First-principles data

Compound & Symmetry & Functional & B_0 [GPa] & lab value \\
\hline
PbTbCuSe3 & Pnma & r2SCAN+rVV10 & 56 & - \\
melilite-type Sr₂MgSi₂O₇ & - & r2SCAN+rVV10 & 97 & bulk modulus = 107 GPa (high-pressure synchrotron X-ray diffraction) \\
Lu12Ta3ReO28 & C2 & DFT-r2SCAN & 162 & - \\
tetragonal Eu₃Ti₂O₇ & #139 & DFT-r2SCAN & 167 & - \\